| crystal | space group | case | functional | remark | result | lab value |
|---|---|---|---|---|---|---|
| W2O3(PO4)2 | No. 62 | antimony dopant on a tungsten site (Sb_W), 4c position, (x, y, z) = (0.2, 0.25, 0.6), growth chemical potentials minimizing the defect's E_form | r2SCAN with HSE06 band edges | - | E_form (E_F at midgap) 2.20 eV | - |
| BaGe2P2 | No. 105 | hole carriers | HSE06 + spin-orbit coupling | - | (S²σ/τ)_max at T = 300 K 5.4 ×10¹⁰ W/(m K² s); (S²σ/τ)_max at T = 600 K 13 ×10¹⁰ W/(m K² s) | - |
| C6H7BrO3 | No. 19 | chlorine dopant on an oxygen site (Cl_O), on the 4a site, fractional coordinates 0.18, 0.53, 0.74 | r2SCAN+rVV10 with HSE06 band edges | - | peak photon energy emitted if electron capture by the 0 charge state is radiative 0.92 eV; emission bandwidth at 300 K for electron capture by a center of charge 0 0.91 eV | - |
| Ca2Rh3IrGe4 | No. 115 | - | r2SCAN meta-GGA | - | main component V_zz of the EFG tensor at Ir 3.98 ×10²¹ V/m²; asymmetry parameter of the electric field gradient at Ir 0.00 | - |
| Ta2NbPt | No. 131 | - | r2SCAN meta-GGA | - | main component V_zz of the EFG tensor at Pt 3.63 ×10²¹ V/m²; asymmetry parameter of the electric field gradient at Pt 0.51 | - |
| BaCaP4O12 | No. 14 | calculated at 300 K | r2SCAN meta-GGA | - | lattice thermal conductivity along the a axis within a single 100 nm grain 1.5 W/(m K); c-axis lattice thermal conductivity of a single 100 nm grain 0.89 W/(m K) | - |
| amorphous Se-Te-Ge (31 at.% Te and 7 at.% Ge, balance Se) | - | - | r2SCAN with HSE06's shift | - | calculated E_Tauc 1.153 eV; refractive index at a wavelength of 1550 nm 3.065 | - |
| BaMoO3(SeO3) | No. 14 | vanadium dopant on a molybdenum site, at the chemical potential limit most favorable to the defect | r2SCAN with HSE06 band edges | - | E_form (E_F at midgap) 0.85 eV | - |
| CrRu6Ir2 | No. 12 | - | r2SCAN meta-GGA | - | main component V_zz of the EFG tensor at Ir -3.44 ×10²¹ V/m²; asymmetry parameter of the electric field gradient at Ir 0.86 | - |
| RbEuAsS3 | No. 14 | - | r2SCAN+U | - | Curie-Weiss temperature θ_CW 1.7 K | - |
| SrLa3Ir | No. 74 | iridium-193 Mössbauer spectra | r2SCAN meta-GGA | - | QS(Ir) -2.74 mm/s; main component V_zz of the EFG tensor at Ir -17.7 ×10²¹ V/m²; asymmetry parameter of the electric field gradient at Ir 0.10 | - |
| EuAl2 | Fd-3m | - | r2SCAN+U | - | Curie-Weiss temperature θ_CW 33 K | Curie-Weiss temperature 0 K (C15) |
| low-temperature La2WO6 | - | lanthanum-on-tungsten antisite defect (La_W), 4a site at x = 0.04, y = 0.38, z = 0.13, growth conditions giving the lowest defect formation energy | r2SCAN with HSE06 band edges | - | defect formation energy at the valence band maximum (q = +3) -0.14 eV; defect formation energy at the valence band maximum (q = +2) 1.12 eV; defect formation energy at the valence band maximum (q = +1) 2.65 eV; defect formation energy at the valence band maximum (q = -1) 6.04 eV; defect formation energy at the valence band maximum (q = -2) 7.90 eV; defect formation energy at the valence band maximum (q = -3) 9.68 eV | - |
| LaNiIrSn2 | No. 129 | iridium-193 Mössbauer spectra | r2SCAN meta-GGA | - | QS(Ir) -0.56 mm/s; main component V_zz of the EFG tensor at Ir -3.61 ×10²¹ V/m²; asymmetry parameter of the electric field gradient at Ir 0.00 | - |
| Ag2B2Se3S | C2 | - | r2SCAN meta-GGA | - | single-axis rms displacement u_rms (Ag, 298 K) 0.148 Å; single-axis rms displacement u_rms (B, 298 K) 0.093 Å; single-axis rms displacement u_rms (Se, 298 K) 0.099 Å; single-axis rms displacement u_rms (S, 298 K) 0.094 Å | - |
| AgSbO3 | Fd-3m | on the r2SCAN structure | G0W0@PBE | - | calculated energy band gap 2.34 eV | optical gap 2.3 eV (at room temperature, by spectroscopic ellipsometry, on a polished pressed pellet) |
| BaS3 | P21212 | - | r2SCAN + spin-orbit coupling | The undoped crystal's own electrons and holes change the coefficient by 10 μV/K or more up to 10¹⁸ per cm³ at 900 K, and the second set's often at heavier doping and lower temperature too. Those values hang on the gap, and on giving electrons and holes the same relaxation time. r2SCAN usually makes a gap too narrow. HSE06 gives these bands a gap of 1.98 eV | S (undoped, 600 K) -766 μV/K | - |
| alpha-germanium | - | hydrogen in an interstitial position (H_i) | HSE06 hybrid DFT | - | (+/-) defect level above the top of the valence band 0.47 eV | - |
| Ni3Pd3Pt2 | No. 71 | - | r2SCAN meta-GGA | - | main component V_zz of the EFG tensor at Pt 3.21 ×10²¹ V/m²; asymmetry parameter of the electric field gradient at Pt 0.41 | - |
| FeNi3(100) [Pm-3m]/niobium phosphide (001) [I41md] junction | - | - | r2SCAN+rVV10 | the work of separation and contact potential missed their lab checks | closest atomic contact across the interface 2.23 Å; Φ(film) − Φ(substrate) 0.40 eV | - |
| Ca2Cu3AuSn4 | P-4m2 | 197Au Mössbauer spectrum | r2SCAN meta-GGA | - | QS(Au) -0.33 mm/s; main component V_zz of the EFG tensor at Au -3.13 ×10²¹ V/m²; asymmetry parameter of the electric field gradient at Au 0.00 | - |
| La3TaO7(001) [Cmcm]/gadolinium orthogallate (001) [Pnma] junction | - | - | r2SCAN+rVV10 | - | interface dipole -1.15 eV | - |
| V12Co | No. 166 | - | r2SCAN + spin-orbit coupling | - | orbital magnetic moment of cobalt with spins along c 0.033 Bohr magnetons; μ_orb of Co (spins ∥ a) 0.024 Bohr magnetons | - |
| Ga2Al2As2O9 | No. 55 | germanium dopant on an arsenic site (Ge_As) | r2SCAN with HSE06 band edges | - | classical electron capture barrier for charge state 0 0.34 eV | - |
| RbRuOsO6 | No. 74 | - | r2SCAN meta-GGA | - | asymmetry parameter of the electric field gradient at Ru 0.20 | - |
| Y3InSe | No. 62 | - | r2SCAN+rVV10 | - | calculated energy band gap 0.00 eV | - |
| MnCoRuSn | F-43m | - | r2SCAN + spin-orbit coupling | - | magnetocrystalline anisotropy constant -0.76 MJ/m³; magnetic anisotropy energy (MAE) -0.14 meV per magnetic atom | - |
| Cs2LiMn(CN)6 | No. 12 | - | r2SCAN meta-GGA | - | conduction-band effective mass 4.30 m₀ | - |
| NaMoSiO5 | No. 15 | - | r2SCAN+U shifted to the HSE06 gap | - | 589 nm absorption coefficient due to k-conserving transitions 6.0 per μm | - |
| Sc2CoAuGa4 | No. 38 | - | r2SCAN meta-GGA | - | main component V_zz of the EFG tensor at Au 15.8 ×10²¹ V/m²; asymmetry parameter of the electric field gradient at Au 0.45 | - |
| La3In5O12 | No. 230 | calculated at 300 K | r2SCAN meta-GGA | - | median mean free path of heat-carrying phonons 100 nm; median velocity of the phonons responsible for heat conduction 2.7 km/s; median relaxation time τ of the heat carriers 36 ps | - |
| ZrTiO4 | P2/c | Zr vacancy | r2SCAN with HSE06 band edges | - | (4+/3+) defect level above the top of the valence band 0.87 eV | - |